{"formula": "Ca2Rh5B4", "sg": "Fmmm, No. 69", "xc": "GGA-PBE", "volume per atom [Å3/atom]": 13.8, "experiment": "volume 13.54 Å³/atom (diffraction)"}
{"formula": "NaCuZnS2", "sg": "P3m1, No. 156", "xc": "GGA-PBE", "calculated electronic band gap [eV]": 0.14}